Crystal & Space group & Theory & Result & measured \\
\hline
B2 IrLu & - & DFT (r2SCAN) & cell parameter a 3.342 Å; ρ_calc 16.33 g cm⁻³; average nearest-neighbor distance 2.895 Å; minimum first-shell distance around Ir 2.895 Å; maximum distance from Ir to its first-shell neighbors 2.895 Å & a = 3.332 Å (diffraction) \\
HfZr2Ni3Al3 & Amm2 & DFT-PBEsol & cell parameter a 3.441 Å; lattice parameter b 11.81 Å; lattice constant c 6.848 Å; ρ_calc 7.377 g cm⁻³; average nearest-neighbor distance 2.550 Å; minimum first-shell distance around Al 2.417 Å & - \\